DFT results

- tetragonal Nb5SiAs2 (I4/mcm), (1 0 1) face, thickness t = 11.4 Å: r²SCAN+SOC E_vac − EF 3.95 eV
- orthorhombic Nb2Ni2GeSi (Pmc21), (1 1 0) face, thickness t = 9.8 Å: DFT-r2SCAN surface energy σ 2.67 J/m²
- rutile (TiO2), (1 1 0) face, thickness t = 6.5 Å: SCAN conduction band minimum below the vacuum level 5.12 eV [lab value: TiO2 (rutile, P42/mnm): electron affinity = 3.9 eV (approximate)]
- rhombohedral intermetallic MnGa4 (R-3m), substitutional Al on the Ga site (Al_{Ga}), 1 of 24 replaced: DFT-PBEsol density of states within about 0.4 eV of the Fermi energy 0.398 states/eV per atom, M_tot per cell 0.000 μ_B, maximum spin magnetic moment on a single atom 1.083 μ_B
- Lu5Sc3C6 (P1): DFT-HSE06 average distance from Lu to its 3 nearest neighbors 2.355 angstrom
- orthorhombic intermetallic Re6Fe6AlGa3 (Fmm2): PET-OMat-S (machine-learned potential) θD from elastic constants 310.7 K
- hexagonal intermetallic LuAgSn (P63mc), (11-20) face, thickness t = 9.2 Å: DFT-r2SCAN E_vac − EF 3.96 eV
- tetragonal magnesium cadmium telluride MgCdTe2 (P4/mmm): RPA@r²SCAN mixing enthalpy with respect to Fm-3m CdTe and Fm-3m MgTe 18.26 meV/atom
- PdSe6I2 (P-1), sheet, 3 layers: r²SCAN+D3(BJ)-ATM (remark: doubtful) orientationally averaged effective hole mass (harmonic average) 1.187 m_0
- Sc4GaC2Sb (P-6m2), (11-20) surface, 5.0 Å film: DFT-r2SCAN theoretical band gap Eg 0.00 eV
- ZrCu7Al5 (Cm), Cd substituting for Al (next to 5 Al, 8 Cu and 1 Zr), 1 in 10: HSE03 density of states within about 0.4 eV of the Fermi energy 0.262 states/eV per atom
- hafnium sulfide HfS2, substitutional Nb on the Hf site (Nb_{Hf}) in a sheet, 1 of 16 replaced: DFT-PBEsol E_vac − EF 5.46 eV
- trigonal intermetallic MgAu2ZnAl (P3m1), (11-20) face, thickness t = 8.9 Å: DFT-HSE06 E_vac − EF 4.33 eV
- Co2PtNi2 (R-3m), (10-11) surface, 4.4 Å film: r²SCAN+rVV10 density of states within about 0.2 eV of the Fermi energy 1.018 states/eV per atom, spin polarization P close to the Fermi level -68.59 %, maximum spin magnetic moment on a single atom 2.138 μ_B
- CoPtNi6 (P4/mmm): PBEsol+DMFT largest persistent d-electron local moment in the paramagnet 1.430 μ_B, max. instantaneous d moment 1.802 μ_B
- monoclinic KNaCdPbS4 (C2): TPSSh median optical excitation energy 6.024 eV
- Ru8PbB9 (R3m), close pair: DFT-HSE06 (remark: doubtful: it includes the strain energy of another functional's geometry) defect–defect interaction energy (negative if attractive) -3.697 eV
- tetragonal YC2, (0 0 1) face, thickness t = 9.2 Å: DFT-HSE06 density of states within about 0.2 eV of the Fermi energy 0.327 states/eV per atom
- tetragonal intermetallic NbRh2Al3 (P4/mmm), (1 1 0) face, thickness t = 4.2 Å: MS-PBEl (remark: doubtful: the k-mesh, or the interpolation on it, may be too coarse) E_vac − EF 4.37 eV
- rhombohedral calcium zirconium tantalum nitride Ca3ZrTa3N8 (R-3m): SOGGA density of states within about 0.4 eV of the Fermi energy 0.147 states/eV per atom
- trigonal TiMoCN (P-3m1), neutral vacant Ti site (Va_{Ti}) (next to 6 N), 32-atom supercell, referenced to the pure elements: OFR2 (remark: doubtful: it includes the strain energy of another functional's geometry) formation enthalpy 2.59 eV
- orthorhombic Sc4N2Te3 (Pnma), substitutional Ca on the Sc site (Ca_{Sc}) (9-fold site), 1 of 16 replaced: DFT-PBEsol substitutional energy 1.13 eV
- trigonal Mg5CdSSe5 (P31m): DFT-r2SCAN E_f -1.38 eV/atom
- tetragonal barium indium oxide BaIn2O4 (I41/amd), substitutional N on the O site (N_{O}), 1 of 16 replaced: DD-r²SCANH theoretical largest eigenvalue gap in the neighborhood of the Fermi level 3.216 eV, theoretical electronic gap between occupied and empty levels 3.216 eV, M_tot per cell 1 μ_B, maximum spin magnetic moment on a single atom 0.612 μ_B [lab value: undoped BaIn2O4 (monoclinic, P21/c): band gap = 2.8 eV (powder, diffuse reflectance)]